Within DFT (r2SCAN), Zr2MoSi2 in #127 is found to have a volume of 17.1 Å³ per atom. Within DFT (r2SCAN), PdRu6Sn4 in #156 is found to have a magnetic moment per atom of 0.37 μB/atom. Within r²SCAN+D3(BJ), Ba4ZrTaRu2O12 in R-3m (-0.5% biaxial strain in the (0001) plane) is found to have a density of states N(E) averaged over approximately EF ± 0.4 eV of 0.226 states/eV per atom, a degree of spin polarisation around EF of -99.00 % and a largest local magnetic moment (spin contribution) of 0.947 μB. ordered Mg0.5Cd0.25Zn0.25S in #8 (at 6 GPa) was studied in DFT (r2SCAN), where its orientationally averaged effective hole mass (harmonic average) equals 0.549 m_e. Within DFT (r2SCAN), Al7P2NSb4 in #160 is found to have a density of 3.732 g/cm³, an average nearest-neighbour interatomic distance of 2.386 Å, a lattice parameter along the a axis of 4.060 Å, a cell length c of 70.31 Å and a N-site bond length averaged over the 4 nearest neighbours of 2.251 Å. In experiments on UNCl (P4/nmm), the volume is 17.97 Å³/atom (diffraction). Within DFT (PBEsol), UNCl in #129 is found to have a volume of 16.9 Å³ per atom. MgSc2Se4 in #82 was studied in DFT (r2SCAN), where its formation enthalpy equals -1.60 eV/atom. Au2CuIn in #225 was studied in PBEsol+D3 (remark: doubtful: it includes the strain energy of another functional's geometry), where its formation enthalpy equals -0.16 eV/atom. Within hybrid DFT (HSE06), Ti5CuNi2 in #139 is found to have a calculated VBM–CBM gap of 0.00 eV. NaBiS2 in #8 was studied in DFT (r2SCAN), where its volume equals 24.4 Å³ per atom. Within DFT (PBEsol), CrPt in #51 (-1% biaxial strain in the (001) plane) is found to have a volume of 13.1 Å³ per atom. Within DFT (PBEsol), Bi2TeO6 in #64 (at 9 GPa) is found to have a calculated Eg (direct) of 1.516 eV. Within hybrid DFT (HSE06), C15 ZrCo2 in Fd-3m (+1.5% biaxial strain in the (001) plane) is found to have a lowest Γ-point phonon frequency excluding acoustic modes (imaginary reported as negative) of 84.00 1/cm. AlB2 in P6/mmm (+1% uniaxial strain along [1-100]) was studied in DFT (LDA), where its volume equals 8.4 Å³ per atom. ordered Ba1.5Ca0.5Ag2SeTeF2 in #107 (+2.4% biaxial strain in the (001) plane) was studied in DFT (r2SCAN), where its calculated VBM–CBM gap equals 1.48 eV. Hf4Zn2Ga5 in #10 was studied in HISS, where its volume equals 17.4 Å³ per atom. When V3Pd (Pm-3n) is measured, the volume is 14.07 Å³/atom (diffraction). Within OFR2, A15 V3Pd is found to have a volume of 13.5 Å³ per atom. Within hybrid DFT (HSE06), Ga4AlInN6 in #65 (-0.8% uniaxial strain along [001]) is found to have a longest center-to-vertex distance in the Ga coordination polyhedron of 2.167 Å and a mean lateral strain ε_lat of 0.262 %. Sn2Te3 in #1 (+1% biaxial strain in the (001) plane, other dimensions held) was studied in hybrid DFT (HSE06), where its average nearest-neighbour interatomic distance equals 2.875 Å, its min. Sn–1NN distance equals 2.921 Å and its longest center-to-vertex distance in the Sn coordination polyhedron equals 3.836 Å. K2Te5 in #12 was studied in DFT (PBEsol), where its formation enthalpy equals -0.50 eV/atom. Cs2LiAlH6 in #225 (on the lattice of Rb2LiAlH6) was studied in HSE06+BSE, where its lowest direct exciton binding energy equals 0.512 eV, its spectral reflectance at 589 nm equals 14.02 % and its n(589 nm) equals 2.197. Within HSE06+BSE, C12H10Cl2ZnN2O4 in #2 (-1.5% uniaxial strain along [100]) is found to have a lowest direct exciton binding energy of 1.378 eV. Within DFT (PBEsol), CoRuNi2 in #6 is found to have a calculated VBM–CBM gap of 0.00 eV. Within GFN1-xTB (tight binding), Ga4AlBAs6 in P3m1 is found to have an elastic stiffness coefficient c44 of 27.78 GPa, a Voigt-Reuss-Hill Poisson ratio ν_VRH of 0.300, an empirically predicted hardness HV of 4.711 GPa, an aggregate compressional wave velocity VP of 4.739 km/s, a vt (polycrystal) of 2.531 km/s and a θD from elastic constants of 301.4 K. Within DFT (PBEsol), MgMoF6 in #148 is found to have a formation enthalpy of -2.83 eV/atom. ordered Cs0.5K0.5TlPb in #99 was studied in DFT (LDA), where its calculated VBM–CBM gap equals 0.00 eV. Within SevenNet-0 (machine-learned potential), Ba2C2I in #15 (remark: doubtful: it relaxed to a cell whose proportions differ from the given one's by over 8%; without LO-TO splitting) is found to have a highest phonon wavenumber at q = 0 (without LO–TO splitting) of 1703 1/cm. Cu2CdSiS2Se2 in #5 (+0.75% shear strain between [100] and [010]) was studied in DFT (r2SCAN), where its CBM effective mass equals 0.16 m_e. Pd8Ni3Pt in #1 (+0.8% uniaxial strain along [100]) was studied in hybrid DFT (HSE06), where its magnetic moment per atom equals 0.53 μB/atom. ordered Hf0.8Zr0.2Se1.6Te0.4 in #156 (at 6 GPa) was studied in r²SCAN+rVV10, where its calculated VBM–CBM gap equals 0.00 eV. Fe5PtPd4 in #65 was studied in DFT (PBEsol), where its volume equals 13.2 Å³ per atom. In4HgSe3 in P2/c was studied in PET-MAD-S 1.6 (machine-learned potential), where its lowest Γ-point phonon frequency excluding acoustic modes (imaginary reported as negative) equals 35.69 1/cm.